Formula & Symmetry & System & Method & Calculated electronic band gap [eV] & experiment \\
\hline
MgO (001) & - & 6.3 Å thick & HSE03 & 4.6 & bulk MgO (rock salt, Fm-3m): band gap = 7.83 eV \\
rhombohedral MoAsBr & No. 160 & - & rev-vdW-DF2 & 0.4 & - \\
orthorhombic ordered Ta$_{0.25}$Nb$_{0.75}$N & No. 44 & - & PBEsol & 0.0 & - \\
rhombohedral NaLaO$_2$ (11-20) & No. 166 & 7.3 Å thick & HSE06@PBE & 3.7 & - \\